First-principles data

1. β-V2O5: r2SCAN+U bulk modulus 48 GPa; vs observed: V2O5 (Pmmn): bulk modulus = 50 GPa
2. MnCoSi4 (001) (space group C2/m, #12), non-spin-polarized: r²SCAN (remark: may be polar) surface energy 2.14 J/m²
3. BeVO2 (space group P3m1, #156): r2SCAN+U largest atomic moment 1.98 μB, magnetisation 0.00 T, lead of parallel spins over the best other order -326 meV per magnetic atom
4. Nb3O7F (space group Cm, #8): HSE06 computed band gap 2.26 eV; vs observed: Nb3O7F (Cmmm): band gap = 3.39 eV (powder, UV-Vis diffuse reflectance)
5. Ir2FeSn (space group I4/mmm, #139): r²SCAN magnetic moment 1.02 μB per atom
6. BiCuO2 (space group C2/c, #15): r2SCAN+U density 7.01 g/cm³, energy above competing phases 100 meV/atom
7. TiNBr (space group P4/nmm): r²SCAN computed band gap 0.89 eV
8. BeTiN2 (space group Pna21, #33): at 0 K, r2SCAN largest clamped Pockels coefficient r 4.99 pm/V, largest clamped n³r over the permittivity along the field 4.06 pm/V, clamped n³r in the best direction 88.4 pm/V
9. Sn2Ge3Te5 (space group R3m, #160), temperature: 600, bands: hse06, carriers: electrons, doping: 19: strained cells' stresses (r2SCAN+rVV10) longitudinal modulus, as AMSET was given it 70 GPa
10. ZnAl (space group P63/mmc): r²SCAN density 5.04 g/cm³, energy above competing phases 28 meV/atom, cohesive energy 2.50 eV/atom, states at Fermi level 0.33 per eV per atom
11. Y2ScS3 (space group P63/mmc, #194): r²SCAN root-mean-square Fermi velocity 4.90 10⁵ m/s, plasma frequency along a 3.86 eV, plasma frequency along b 3.86 eV, plasma frequency along c 4.42 eV
12. Li3Ti4Pd2Pt2In3Sn (space group Cm, #8): HSE06 computed least direct gap 1.04 eV
13. YRh(BO3)2 (space group R32): HSE06 computed least direct gap 3.63 eV
14. Ga4GeTe4 (space group I-4, #82): r2SCANh computed band gap 1.82 eV
15. YTcRu (space group Cmcm, #63): r²SCAN spread of the superconducting gap over the Fermi surface in r2SCAN, with any correction for spin-orbit coupling 57 %, London penetration depth without defects in r2SCAN, with any correction for spin-orbit coupling 62 nm, coherence length without defects in r2SCAN, with any correction for spin-orbit coupling 163 nm, product of λ and the phonons' mean square energy in r2SCAN, with any correction for spin-orbit coupling 158 meV², logarithmic mean energy of the phonons that couple in r2SCAN, with any correction for spin-orbit coupling 13.9 meV
16. SrGe4O9 (space group P321): r²SCAN free path beyond which half of the heat is carried at 300 K by the Boltzmann equation in r2SCAN 4.3 nm, share of the heat-carrying phonons' scattering that is by four-phonon collisions at 300 K by the Boltzmann equation in r2SCAN 11.8 %
17. 6H-GaP (space group P63mc): r2SCANh computed least direct gap 2.46 eV, computed band gap with spin-orbit coupling 2.24 eV, density 4.15 g/cm³, energy above competing phases -482 meV/atom; vs observed: GaP (F-43m): smallest direct gap = 2.78 eV (298 K, at zone centre); GaP (zincblende, F-43m): band gap = 2.25 eV (300 K), density = 4138 kg/m³ (298 K)
18. BiScO4 (space group P2/c, #13): r²SCAN density 6.97 g/cm³, energy above competing phases 25 meV/atom, cohesive energy 5.06 eV/atom
19. Be3SiS5 (space group C2221): HSE06 computed least direct gap 3.86 eV
20. Nb2SiTe4 (space group P21/c, #14): r2SCAN+rVV10 bulk modulus 40 GPa
21. MnSb7 (space group R-3m, #166): r2SCAN, for the best-conducting or the mean polarisation energy of the lowest plasmon for the best-conducting or the mean polarisation 15.49 eV
22. Li3Ti5Co3Ni2Ge5 (space group C2): r2SCAN+rVV10 magnetic moment 0.00 μB per atom
23. CaAlZr6N8 (space group P3m1, #156): r²SCAN width of the clear window above the lowest plasmon 0.34 eV, width of the hyperbolic range of photon energy 0.43 eV, chroma C* 77, lightness L* 90, redness a* -5, yellowness b* 76
24. LiAg3Si2O6 (space group Pca21, #29), temperature: 300: Boltzmann equation in PET-MAD, on a structure that the potential relaxed and DFT didn't mean lattice thermal conductivity at 300 K by the Boltzmann equation in a learned potential 1.03 W/(m K), lattice thermal conductivity in its best direction at 300 K by the Boltzmann equation in a learned potential 1.35 W/(m K), lattice thermal conductivity in its worst direction at 300 K by the Boltzmann equation in a learned potential 0.76 W/(m K), ratio of the best direction's lattice thermal conductivity to the worst's at 300 K by the Boltzmann equation in a learned potential 1.78, mean lattice thermal conductivity with one isotope of each element at 300 K by the Boltzmann equation in a learned potential 1.04 W/(m K), mean width of the phonons, as a share of their frequency, at 300 K by the Boltzmann equation in a learned potential 5.09 %
25. Ta2NbNi2RuB4 (space group Pmm2, #25), spin-orbit: if heavy: Eliashberg theory (on r2SCAN's linear response, with PBEsol's spin-orbit correction) coherence length without defects in r2SCAN, with any correction for spin-orbit coupling 13 nm, spread of the superconducting gap over the Fermi surface in r2SCAN, with any correction for spin-orbit coupling 77 %, product of λ and the phonons' mean square energy in r2SCAN, with any correction for spin-orbit coupling 767 meV²
26. Zn2SiS2 (11-20) (space group R3m, #160): r²SCAN surface energy 0.75 J/m²
27. LaCuW2O8 (space group P-1, #2): r²SCAN shear modulus 38 GPa, Young's modulus 101 GPa
28. ZnNi3O7 (space group R-3): r²SCAN computed band gap 1.23 eV
29. Li2IrH3 (space group Immm, #71): PBEsol magnetic moment 0.00 μB per atom
30. Cd2Te3I4 (space group P-3m1, #164): r2SCAN+D4 bulk modulus 18 GPa
31. ScOI (space group Pmmn, #59): r2SCAN+rVV10 formation energy -2.81 eV per atom
32. TiTa2W3RuOs2Sn (space group P4/nmm): r²SCAN volume 15.9 Å³ per atom